{"formula": "MoW₃S₆Se₂", "sg": "Cm, #8", "xc": "PET-OMAD-S+D3(BJ) (machine-learned potential)", "remark": "without LO-TO splitting", "highest-frequency Γ mode without LO–TO splitting [cm^-1]": 440}
{"formula": "Ta₂CrMoP₄", "sg": "P3m1, #156", "xc": "PET-OMat-S (machine-learned potential)", "remark": "without LO-TO splitting", "highest-frequency Γ mode without LO–TO splitting [cm^-1]": 420}
{"formula": "cubic lead titanium oxide", "sg": "Pm3̄m, #221", "xc": "DFT (PBE)", "remark": "without LO-TO splitting", "highest-frequency Γ mode without LO–TO splitting [cm^-1]": 464, "observed": "PbTiO3 (tetragonal perovskite, P4mm): highest zone-centre phonon = 626.8 cm⁻¹ (ceramic, 300 K, unpolarised Raman)"}
{"formula": "In₆SbAs₂P₃", "sg": "P31m, #157", "case": "(0001)-plane biaxial strain: +2%, cell clamped out of plane", "xc": "GFN1-xTB (tight binding)", "remark": "without LO-TO splitting", "highest-frequency Γ mode without LO–TO splitting [cm^-1]": 309}
{"formula": "KYS₂", "sg": "R3̄m, #166", "case": "at a pressure of 1 GPa", "xc": "DFT (PBE)", "remark": "without LO-TO splitting", "highest-frequency Γ mode without LO–TO splitting [cm^-1]": 270}
{"formula": "GaSbSe₂Te", "case": "sheet", "xc": "DFT-LDA", "remark": "without LO-TO splitting", "highest-frequency Γ mode without LO–TO splitting [cm^-1]": 221}
{"formula": "ScGaSi₂O₇", "sg": "C2, #5", "xc": "DFT (PBE)", "remark": "without LO-TO splitting", "highest-frequency Γ mode without LO–TO splitting [cm^-1]": 1096}
{"formula": "PbZrO₃ (lead zirconium oxide)", "sg": "P4mm, #99", "xc": "DFT (PBEsol)", "remark": "without LO-TO splitting", "highest-frequency Γ mode without LO–TO splitting [cm^-1]": 544}
{"formula": "CdP₄ (cadmium tetraphosphide)", "sg": "P4₁2₁2, #92", "xc": "PET-OMat-S (machine-learned potential)", "remark": "without LO-TO splitting", "highest-frequency Γ mode without LO–TO splitting [cm^-1]": 441}
{"formula": "CaMg₂Bi₂", "sg": "P3̄m1, #164", "case": "uniaxial [0001] strain of +3%, laterally clamped", "xc": "PET-MAD-S 1.6 (machine-learned potential)", "remark": "without LO-TO splitting", "highest-frequency Γ mode without LO–TO splitting [cm^-1]": 223}
{"formula": "HfTi₂NbN₄", "sg": "Pmm2, #25", "xc": "MACE-MPA-0 (machine-learned potential)", "remark": "without LO-TO splitting", "highest-frequency Γ mode without LO–TO splitting [cm^-1]": 549}
{"formula": "alpha-alane (aluminium hydride)", "case": "-2% [0001] uniaxial strain", "xc": "DFT (r2SCAN)", "remark": "without LO-TO splitting", "highest-frequency Γ mode without LO–TO splitting [cm^-1]": 2079}
{"formula": "Hg₂ZnTe₃", "sg": "Imm2, #44", "xc": "PET-OMAD-S+D3(BJ) (machine-learned potential)", "remark": "without LO-TO splitting", "highest-frequency Γ mode without LO–TO splitting [cm^-1]": 190}
{"formula": "Zr₄Mo₂BN", "sg": "P3̄m1, #164", "xc": "PET-MAD-S 1.6 (machine-learned potential)", "remark": "without LO-TO splitting", "highest-frequency Γ mode without LO–TO splitting [cm^-1]": 575}
{"formula": "rock-salt titanium mononitride", "sg": "Fm3̄m, #225", "case": "-1% (001) biaxial strain", "xc": "DFT (PBEsol)", "remark": "without LO-TO splitting", "highest-frequency Γ mode without LO–TO splitting [cm^-1]": 567}
{"formula": "RhCo₃", "sg": "Cmc2₁, #36", "xc": "SevenNet-0 (machine-learned potential)", "remark": "without LO-TO splitting", "highest-frequency Γ mode without LO–TO splitting [cm^-1]": 262}
{"formula": "MgZnSe₂", "sg": "P3m1, #156", "xc": "PET-OMat-S (machine-learned potential)", "remark": "without LO-TO splitting", "highest-frequency Γ mode without LO–TO splitting [cm^-1]": 280}
{"formula": "Si₃C", "sg": "P4̄m2, #115", "case": "+1.2% (001) biaxial strain", "xc": "Tersoff (force field)", "remark": "without LO-TO splitting", "highest-frequency Γ mode without LO–TO splitting [cm^-1]": 844}
{"formula": "β-nickel monoaluminide", "case": "+1% [111] uniaxial strain", "xc": "DFT (PBEsol)", "remark": "without LO-TO splitting", "highest-frequency Γ mode without LO–TO splitting [cm^-1]": 305}
{"formula": "CsICl2", "sg": "R-3m", "xc": "DFT (PBEsol)", "remark": "without LO-TO splitting", "highest-frequency Γ mode without LO–TO splitting [cm^-1]": 264}
{"formula": "TaMoS₂Se₂", "sg": "P6̄m2, #187", "case": "(0001)-plane biaxial strain: +2.4%, cell clamped out of plane", "xc": "PBE+D3(BJ)", "remark": "without LO-TO splitting", "highest-frequency Γ mode without LO–TO splitting [cm^-1]": 383}
{"formula": "InGaSeTe", "sg": "P6̄m2, #187", "case": "+1% (0001) biaxial strain", "xc": "PBE+D3(BJ)", "remark": "doubtful: differences from other cells or methods may come from unequal k-meshes, smearings or other settings; without LO-TO splitting", "highest-frequency Γ mode without LO–TO splitting [cm^-1]": 272}
{"formula": "CuCrHfSe₄", "sg": "P2/m, #10", "xc": "PET-OMat-S (machine-learned potential)", "remark": "without LO-TO splitting", "highest-frequency Γ mode without LO–TO splitting [cm^-1]": 252}
{"formula": "YLuO3", "sg": "P3m1", "xc": "DFT (PBE)", "remark": "without LO-TO splitting", "highest-frequency Γ mode without LO–TO splitting [cm^-1]": 502}